First-principles data

When CuRuW2 [Cmmm, orthorhombic] is calculated with PBEsol (remark: doubtful), the mean Fermi velocity is 4.864 10⁵ m/s.
We ran r²SCAN on Zn3Hg2Pb2Te7 [R3m, rhombohedral] and found that its mean electron effective mass is 0.66 electron masses.
We ran r²SCAN on Ir2SbAsSe2 [P21] (-1.5% uniaxial strain along [001]) and found that its lattice constant a is 6.123 Å, its lattice constant b is 6.123 Å, its lattice constant c is 6.022 Å, its density is 10.87 g/cm³, its mean distance to the nearest neighbour is 2.497 Å and its shortest distance from Sb to its first shell of neighbours is 2.562 Å.
When anhydrous lithium hydroxide (LiOH) [Ama2, orthorhombic] is calculated with PBE0, the volume is 7.7 Å³ per atom. Experiment gives LiOH (P4/nmm) a volume of 9.08 Å³/atom (diffraction).